| crystal | symmetry | method | theoretical bandgap energy [eV] | observed |
|---|---|---|---|---|
| Ba3 Ca4 Ru1 | C2/m | r2SCAN | 0.00 | - |
| GeNS | Pbcn | HSE06 | 3.06 | - |
| C2 Cr1 F6 O4 | R-3m | HSE06 | 2.14 | - |
| B2 Hf1 O6 Sr1 | R-3 | DD-RSH-CAM with spin-orbit coupling | 9.12 | - |
| Ge1 Ir2 Pt1 S4 | Cc | r2SCAN | 0.35 | - |
| In2 Se1 Si1 | I-42d | HSE06 | 1.00 | - |
| Zn8Se7S | F-43m | r2SCANh | 2.52 | - |
| SiP | I4/m | r2SCAN | 1.12 | SiP (Cmc21): band gap = 1.71 eV |